DFT results

compound & space group & system & functional & formation energy [eV/atom] & experimental value \\
\hline
TlBS$_3$ & No. 14 & - & r²SCAN & -0.5 & - \\
Hf6Cu3Al4 & C2/m & - & r²SCAN & -0.4 & - \\
NbO$_2$Cl & No. 63 & - & r2SCAN+rVV10 & -2.5 & - \\
K$_2$CuMnCl$_6$ & No. 128 & - & r2SCAN+U+rVV10 & -1.6 & - \\
Ca2BeSc2N4 & I4/mmm & - & r²SCAN & -1.5 & - \\
NbO(PO$_4$) & No. 129 & - & GGA-PBE & -2.5 & - \\
Na2CuV2F14 & C2 & - & HSE06+D3 & -2.7 & - \\
Eu$_2$MgPBr$_3$ & No. 164 & - & r2SCAN+rVV10 & -1.9 & - \\
CrF$_2$ & No. 229 & - & r2SCAN+U & -2.6 & CrF2 (P21/c): formation enthalpy -780.7 kJ/mol (298.15 K, critical assessment of measured equilibria) \\
Ba$_2$AlTaO$_6$ & No. 225 & - & r²SCAN & -3.3 & - \\
Sr$_5$PtPb$_2$ & No. 69 & - & r²SCAN & -0.7 & - \\
Ba$_8$RuSi & No. 129 & - & r²SCAN & -0.2 & - \\
TiFeCoGe & P4/nmm & no spin & r²SCAN & -0.3 & - \\
YZnAl & No. 74 & - & r²SCAN & -0.5 & - \\
CaMg$_2$FeNi$_8$ & No. 166 & - & r²SCAN & -0.1 & - \\
Bi$_2$O$_3$ & No. 15 & - & r2SCAN+rVV10 & -1.3 & Bi2O3 (P21/c): formation enthalpy -573.9 kJ/mol \\